Co1 Fe1 (Imma), (001) surface plane, 12.1 Å film
functional: MEAM (force field)
specific surface energy: 2.45 J m⁻²

ordered Al$_{1.5}$Ga$_{0.5}$O$_{3}$ (R3)
functional: DFT-PBE
volume per atom: 9.1 Å^3/atom

tantalum nitride (P-6m2), niobium substituting for tantalum ($\mathrm{Nb_{Ta}}$), under -2.4% of biaxial strain in the (0001) plane, 1 in 18
functional: DFT-PBE
remark: doubtful: it includes the strain energy of another functional's geometry
substitution energy: -0.07 eV

indium monotelluride (R3m), 2D sheet, 3 layers
functional: HSE06@PBE
calculated VBM–CBM gap: 1.15 eV
experiment: InTe (P63/mmc): band gap = 1.8 eV (film, 2 layers, scanning tunnelling spectroscopy)